Calculated properties

| Compound | Space group | Case | experiment | Theory | Remark | Result |
|---|---|---|---|---|---|---|
| epsilon-W2C | - | - | - | DFT (PBE) | - | average DOS within approximately ±0.4 eV of the Fermi level 0.564 states/eV per atom |
| GeSi3 | P2/m, No. 10 | neutral Si vacancy (next to 4 Si), 32 atoms per supercell | - | DFT (PBEsol) | doubtful | total magnetization of the cell 0.103 μ_B; maximum spin magnetic moment on a single atom 0.020 μ_B |
| ZnO(10-10) surface | - | 11.2 Å slab | electron affinity 4.6 eV (single crystal, (10-10) face, sputtered and annealed, extrapolated to time zero after annealing, ARUPS) | HSE06@PBE | - | E_vac − E_CBM 4.8 eV |
| Li2PdH4(101) surface | I4/mmm, No. 139 | 11.0 Å slab | - | DFT-LDA | - | E_vac − E_VBM 5.6 eV |
| 3R-MoS2 | - | 2D form, 1 ML | - | PBE0@PBE | - | theoretical smallest direct gap 2.964 eV |
| HfSn3O8 | C2/m, No. 12 | - | - | DFT (PBE) | - | unit-cell edge length a 9.680 Å; b 6.488 Å; cell parameter along the c axis 4.841 Å; lattice angle β of the conventional cell 90.17 degrees |
| TaNb2N3(010) surface | Cm, No. 8 | 7.3 Å slab | - | DFT (PBEsol) | - | E_vac − E_F 4.2 eV |
| YB2C2 | P4/mbm, No. 127 | - | - | DFT-LDA | - | volume per atom 10 Å^3/atom |
| Mg2GeSiO6 | R3 | Sb substituting for Ge, 1 in 4 | - | DFT (PBE) | doubtful | ΔE_sub 2.8 eV |
| Ga3AlP4 | P-4m2 | Si substituting for P (next to 4 Ga), 1 in 16 | - | PBE+D3(BJ) | - | ΔE_sub 1.8 eV |
| wurtzite GaAs(10-10) surface | P63mc, No. 186 | 10.5 Å slab | GaAs (F-43m): surface energy 0.87 J/m² ((110) face, fracture energy, fracture experiments) | DFT (PBEsol) | doubtful: it includes the strain energy of another functional's geometry | surface energy γ 0.6 J m⁻² |
| Mg4HfTiO8 | P2221, No. 17 | neutral O vacancy (site 1 of 4), 28 atoms per supercell | - | r2SCAN meta-GGA | - | average outward displacement of the defect's nearest neighbors -0.008 Å; maximum host-atom displacement Δr_max 0.108 Å |
| MgF2 | Pa-3 | (001) surface, 9.9 Å film | - | DFT (PBE) | - | E_vac − E_VBM 8.2 eV |
| Si3GeO8 | Cmmm, No. 65 | Bi-on-Si substitution (site 2 of 2), substitution level 1/6 | - | DFT (PBE) | doubtful: the moment doesn't fit the electron count, so bands are partly filled on this k-mesh | total magnetization of the cell 0.716 μ_B; maximum spin magnetic moment on a single atom 0.118 μ_B |
| WSeS | C2/m, No. 12 | 2D form, 2L | WSeS (P3m1): optical gap 1.84 eV (film, 1 layer, photoluminescence band centre) | HSE06@PBE | - | theoretical bandgap energy 1.9 eV |
| TaSi4C5 | R3m, No. 160 | - | - | GFN1-xTB (tight binding) | - | average DOS within approximately ±0.4 eV of the Fermi level 0.266 states/eV per atom |
| TiGeO4 | Pnc2, No. 30 | - | - | B3LYP | doubtful: it includes the strain energy of another functional's geometry | mixing enthalpy with respect to Pbcn GeO2 and Pbcn TiO2 13.39 meV/atom |
| CdI2-type PtSe2 | - | 2D form, 3L | - | DFT (PBE) | - | E_vac − E_F 4.7 eV |
| B2 MgPd | - | neutral Pd on the Mg site, Mg-rich case, periodic cell with 32 atoms | - | DFT (PBEsol) | - | formation energy 2.2 eV |
| CdZnSSe | R3m, No. 160 | - | - | DFT (PBEsol) | - | volume per atom 23 Å^3/atom |
| Zn2SSe | P3m1, No. 156 | neutral Zn vacancy (next to 1 S and 3 Se), 36 atoms per supercell | - | DFT (PBEsol) | - | average outward displacement of the defect's nearest neighbors -0.162 Å; maximum host-atom displacement Δr_max 0.192 Å |
| LaSi2NbO8(100) surface | I-4m2, No. 119 | 3.4 Å slab | - | DFT (PBEsol) | - | average nearest-neighbour interatomic distance 1.725 Å; z_max − z_min of the slab's atomic positions 2.598 Å; shortest nearest-neighbor distance 1.608 Å |
| SnGe2SiO8 | C2, No. 5 | - | - | PBE0@PBE | - | theoretical largest gap near E_F 5.523 eV; theoretical energy gap between occupied and unoccupied states 5.523 eV |
| ZrTi3O8 | C222 | - | - | DFT (PBE) | - | volume per atom 12 Å^3/atom |